{"formula": "Ga2Al3P3As2", "sg": "Cm", "case": "neutral As-on-Ga antisite (next to 2 As and 2 P), 30-atom cell", "xc": "HSE06@PBE", "calculated maximum bandgap in the neighbourhood of the Fermi energy [eV]": 0.982, "calculated HOMO-LUMO energy gap ΔEHL [eV]": 0.750}
{"formula": "CaF2", "sg": "I4/mmm", "case": "under -2% of biaxial strain in the (001) plane", "lab value": "unstrained CaF2 (Fm-3m): band gap 12.0 eV", "xc": "PBEsol", "calculated maximum bandgap in the neighbourhood of the Fermi energy [eV]": 7.276, "calculated HOMO-LUMO energy gap ΔEHL [eV]": 7.276}
{"formula": "ordered Ge2.5Si0.5N4", "sg": "Pm, no. 6", "case": "In dopant on a Ge site (site 3 of 5), 10% In doping", "xc": "LDA", "remark": "doubtful: the moment doesn't fit the electron count, so bands are partly filled on this k-mesh", "calculated maximum bandgap in the neighbourhood of the Fermi energy [eV]": 2.071, "calculated HOMO-LUMO energy gap ΔEHL [eV]": 0.000}
{"formula": "AlGaInN3", "sg": "P3m1, no. 156", "case": "neutral vacant In site (site 2 of 2), 36-atom simulation cell", "xc": "HSE06", "remark": "doubtful", "calculated maximum bandgap in the neighbourhood of the Fermi energy [eV]": 0.568}
{"formula": "Ag2BaO2", "sg": "I4_1/amd, no. 141", "xc": "r2SCAN", "calculated maximum bandgap in the neighbourhood of the Fermi energy [eV]": 2.166, "calculated HOMO-LUMO energy gap ΔEHL [eV]": 2.166}
{"formula": "CoBa2O4", "sg": "Pnma, no. 62", "case": "neutral vacant O site (3-fold site), 28-atom simulation cell", "xc": "HSE06", "remark": "not the ground state; doubtful", "calculated maximum bandgap in the neighbourhood of the Fermi energy [eV]": 1.191}
{"formula": "CaNa2OF2", "sg": "P4/mmm, no. 123", "case": "biaxially strained by +1% in the ordered crystal's own (001) plane", "xc": "PBE+D3(BJ)", "calculated maximum bandgap in the neighbourhood of the Fermi energy [eV]": 2.233, "calculated HOMO-LUMO energy gap ΔEHL [eV]": 2.233}
{"formula": "La4S3Te3", "sg": "Cm", "xc": "r²SCAN0+D4", "calculated maximum bandgap in the neighbourhood of the Fermi energy [eV]": 2.157, "calculated HOMO-LUMO energy gap ΔEHL [eV]": 2.157}
{"formula": "wurtzite AlP", "sg": "P63mc", "case": "neutral P vacancy, 36-atom cell", "lab value": "undoped AlP (F-43m): band gap 2.5 eV (4 K, excitonic edge of the indirect gap)", "xc": "PBE", "remark": "doubtful", "calculated maximum bandgap in the neighbourhood of the Fermi energy [eV]": 1.195}
{"formula": "AlNaI4", "sg": "Pnma, no. 62", "case": "K dopant on a Na site, substituted fraction x = 1/4", "xc": "HSE06@PBE", "calculated maximum bandgap in the neighbourhood of the Fermi energy [eV]": 4.477, "calculated HOMO-LUMO energy gap ΔEHL [eV]": 4.477}
{"formula": "CsBC7", "sg": "Amm2, no. 38", "case": "P dopant on a C site (site 2 of 5), 14.3% P doping", "xc": "PBEsol", "calculated maximum bandgap in the neighbourhood of the Fermi energy [eV]": 0.309, "calculated HOMO-LUMO energy gap ΔEHL [eV]": 0.000}
{"formula": "ordered Ga0.375Al0.625P", "sg": "P3m1, no. 156", "case": "S dopant on a P site (next to 2 Al and 2 Ga), substituted fraction x = 1/16", "xc": "PBEsol", "calculated maximum bandgap in the neighbourhood of the Fermi energy [eV]": 1.156, "calculated HOMO-LUMO energy gap ΔEHL [eV]": 0.000}
{"formula": "LaH2F", "sg": "P6/mmm", "xc": "PBE+D3", "calculated maximum bandgap in the neighbourhood of the Fermi energy [eV]": 2.026, "calculated HOMO-LUMO energy gap ΔEHL [eV]": 2.026}
{"formula": "ordered In0.5Al0.5Se", "sg": "Cm, no. 8", "case": "neutral antisite Al on the In sublattice (site 1 of 3), 36-atom simulation cell", "xc": "HSE06@PBE", "calculated maximum bandgap in the neighbourhood of the Fermi energy [eV]": 1.810, "calculated HOMO-LUMO energy gap ΔEHL [eV]": 1.810}
{"formula": "Ga2InSc3N6", "sg": "Cm, no. 8", "case": "O dopant on a N site (next to 1 Ga and 5 Sc), substituted fraction x = 1/12", "xc": "LDA", "calculated maximum bandgap in the neighbourhood of the Fermi energy [eV]": 1.276, "calculated HOMO-LUMO energy gap ΔEHL [eV]": 0.000}
{"formula": "ZrHfGe2O8", "sg": "I-4, no. 82", "xc": "HSE06@PBE", "calculated maximum bandgap in the neighbourhood of the Fermi energy [eV]": 6.247, "calculated HOMO-LUMO energy gap ΔEHL [eV]": 6.247}
{"formula": "zinc-blende GaSb", "sg": "F-43m, no. 216", "lab value": "band gap 0.67 eV (298 K)", "xc": "r2SCAN", "calculated maximum bandgap in the neighbourhood of the Fermi energy [eV]": 0.415, "calculated HOMO-LUMO energy gap ΔEHL [eV]": 0.415}
{"formula": "Hf2SrBaO6", "sg": "Cmmm, no. 65", "case": "N dopant on an O site (site 2 of 3), 8.33% N doping", "xc": "PBE", "calculated maximum bandgap in the neighbourhood of the Fermi energy [eV]": 2.549, "calculated HOMO-LUMO energy gap ΔEHL [eV]": 0.400}
{"formula": "Ga3AlN4", "sg": "Cm", "case": "neutral H interstitial, 32-atom cell", "lab value": "Al0.25Ga0.75N (alloy, amorphous): optical gap 4.1 eV (film, from transmission cutoff near 300 nm, UV-visible transmission)", "xc": "PBE", "calculated maximum bandgap in the neighbourhood of the Fermi energy [eV]": 2.287, "calculated HOMO-LUMO energy gap ΔEHL [eV]": 0.000}
{"formula": "Cu2Ga2SSe3", "sg": "C2", "case": "neutral Se vacancy (site 1 of 2), 32-atom cell", "lab value": "undoped CuGaS0.5Se1.5 (alloy, I-42d): optical gap 1.67 eV (absorption)", "xc": "LDA", "calculated maximum bandgap in the neighbourhood of the Fermi energy [eV]": 0.381, "calculated HOMO-LUMO energy gap ΔEHL [eV]": 0.381}
{"formula": "K4SrSe2F2", "sg": "P4/mmm", "case": "Sb substituting for Se (4-fold site), 12.5% Sb", "xc": "revPBE+D3(BJ)", "calculated maximum bandgap in the neighbourhood of the Fermi energy [eV]": 0.651, "calculated HOMO-LUMO energy gap ΔEHL [eV]": 0.469}
{"formula": "MgCd2ZnS4", "sg": "P3m1", "xc": "HSE06@PBE", "calculated maximum bandgap in the neighbourhood of the Fermi energy [eV]": 2.547, "calculated HOMO-LUMO energy gap ΔEHL [eV]": 2.547}
{"formula": "galena (PbS)", "sg": "Fm-3m, no. 225", "case": "neutral S self-interstitial, 32-atom simulation cell", "lab value": "undoped PbS (Fm-3m): band gap 0.41 eV (powder, diffuse reflectance)", "xc": "LDA", "calculated maximum bandgap in the neighbourhood of the Fermi energy [eV]": 0.342, "calculated HOMO-LUMO energy gap ΔEHL [eV]": 0.342}
{"formula": "Al2S3", "sg": "R-3c, no. 167", "lab value": "Al2S3 (α, P61): band gap 4.1 eV (300 K)", "xc": "HSEsol", "calculated maximum bandgap in the neighbourhood of the Fermi energy [eV]": 3.385, "calculated HOMO-LUMO energy gap ΔEHL [eV]": 3.385}